First-principles data

Mn3AgN (P-4m2) / PBEsol / mean density of states in a window of roughly ±0.4 eV centred on EF 0.821 states/eV per atom / maximum atom-resolved spin moment 2.895 μB [measured: Mn3AgN (Pm-3m): ordered moment 3.1 μB (for Mn)]
Sn3N4 (P31c) / LDA (remark: doubtful: it includes the strain energy of another functional's geometry) / ΔHf 0.0 eV per atom
NaNbO2 (P6_3/mmc) / optB88-vdW / Voigt–Reuss–Hill shear modulus 107.5 GPa / Young's modulus E in the Hill approximation 261.8 GPa / elastic constant C11 364.2 GPa / elastic constant C12 107.6 GPa / elastic constant C13 55.28 GPa
CdIn2SnO6 (P-6m2) / LDA / volume per atom 13 Å³ per atom
HfTaN (Pmn21), Pmn21 order with 50% unlike pairs / r2SCAN / volumetric mass density 14.63 g/cm³ / mean nearest-neighbor separation 2.181 angstrom
Sr2Mn2O5 (Pbam), (010) biaxial strain, ε = +1.5% / PBEsol (remark: not the ground state) / maximum atom-resolved spin moment 3.448 μB / elastic strain energy 3.659 meV/atom / average in-plane normal stress (+ tensile, − compressive) 3.183 GPa [measured: unstrained Sr2Mn2O5 (Pbam): ordered moment 3.44 μB (for Mn, 20 K, neutron powder diffraction)]
KAlRu2O6 (Imm2), (001) biaxial strain, ε = +1% / MACE-MPA-0 (machine-learned potential) / volume per atom 11 Å³ per atom
orthorhombic Cu2GeSe3 (Imm2), -0.5% biaxial strain in the (001) plane / PET-OMat-S (machine-learned potential) / volume per atom 22 Å³ per atom [measured: unstrained Cu2GeSe3 (Cc): volume 21.48 Å³/atom (293 K, diffraction)]
NaLiTiMoO6 (R3) / PBEsol / volume per atom 11 Å³ per atom
AlBAsSb (R3m) / PBE+D3(BJ) / bulk modulus B 80 GPa
MgZnGeSb2 (P-6m2) / PET-MAD-S 1.6 (machine-learned potential) / ΔHf 0.0 eV per atom
PbHg4S5 (Imm2), (100) biaxial strain, ε = +1% / PBE / volume per atom 29 Å³ per atom
B3P2As (Imm2) / PET-OMat-S+D3(BJ) (machine-learned potential) / θD^el 859.8 K
TaWRu6 (P4/mmm) / r2SCAN / a 3.859 angstrom / c-axis length 7.720 angstrom / volumetric mass density 14.03 g/cm³ / mean nearest-neighbor separation 2.705 angstrom
CoCu (Pm-3m) / vdW-DF-C09 / total magnetic moment per atom 0.7 μB/atom
PdMg2Zn (P4/mmm) / revPBE / ΔHf -0.4 eV per atom